Computed values

zinc-blende ZnO, under uniaxial strain of -2.4% in the [110] direction, other dimensions fixed by r2SCAN meta-GGA (remark: without LO-TO splitting) => highest Γ-point phonon frequency 414 cm⁻¹ [experimental value: unstrained ZnO (P63mc): highest zone-centre phonon = 551.7 cm⁻¹ (single crystal, 10 K, inelastic neutron scattering)]
GaAlTe5 (I-4) by DFT (PBEsol) (remark: without LO-TO splitting) => highest Γ-point phonon frequency 314 cm⁻¹
AlAg4Ti (Cmmm) by EAM (force field) (remark: without LO-TO splitting) => highest Γ-point phonon frequency 219 cm⁻¹
Nb2BC (Amm2), lattice fixed to that of V2BC by MACE-MPA-0 (machine-learned potential) (remark: without LO-TO splitting) => highest Γ-point phonon frequency 800 cm⁻¹